Computed values

Sr2Co2O5 [P4/mmm, #123], spins ferromagnetic; HSEsol; maximum local spin moment 2.995 μ_B; vs experiment: SrCoO2.5 (Ima2): ordered moment = 3.12 μB (for Co, give or take 0.13, the larger of two, on the octahedral site, at 10 K, by neutron diffraction, on a powder)
rutile-type CoF2; PW91; maximum local spin moment 2.641 μ_B; vs experiment: ordered moment = 2.57 μB (for Co, at a low temperature)